DFT results

Crystal	Space group	Method	Volume per atom [Å3/atom]	lab value
Bi2HgNpO8	Cmmm	r2SCAN meta-GGA	15.3	-
TlPbLaBr6	No. 163	r2SCAN+rVV10	38.6	-
V2Rh6Ir	No. 12	r2SCAN meta-GGA	13.6	-
PdAg2Au3	No. 70	r2SCAN meta-GGA	16.9	-
CrRh2Cu	No. 47	r2SCAN meta-GGA	13.1	-
ScZrAg6	No. 25	r2SCAN meta-GGA	18.2	-
BaLa2Se3	No. 164	r2SCAN+rVV10	30.3	-
AgNiSe2	No. 166	r2SCAN meta-GGA	18.3	-
Fe7Sb10O18Br8	No. 2	r2SCAN+U+rVV10	18.8	volume 18.91 Å³/atom (293 K, diffraction)
LaNi9Si4	No. 140	r2SCAN meta-GGA	12.3	volume 12.71 Å³/atom (diffraction)
Ba2CaNpO6	No. 14	r2SCAN+U	16.2	-
ScCu2Al2	I4/mmm	r2SCAN meta-GGA	15.9	-
W2Mn3Fe	No. 166	r2SCAN meta-GGA	12.8	-
Cu3MgO4	Pmm2	r2SCAN+U	9.9	-
CsFeVF6	No. 74	r2SCAN+U	16.1	-
Sr2AgAu6Ge	No. 12	r2SCAN meta-GGA	23.7	-
Ba3RhIn2	No. 15	r2SCAN meta-GGA	38.2	-
CrNi3As4	No. 10	r2SCAN meta-GGA	14.7	-
Pd5Al	No. 62	r2SCAN meta-GGA	14.6	-
Ti7NbN8	No. 225	r2SCAN meta-GGA	9.7	-
SrPdTe	No. 109	r2SCAN+rVV10	26.8	-
La12Ni6P	No. 204	r2SCAN meta-GGA	27.3	-
Sr2CaMg2	P4/mbm	r2SCAN meta-GGA	40.5	-
CaGa2Sn	P4/mmm	r2SCAN meta-GGA	22.2	-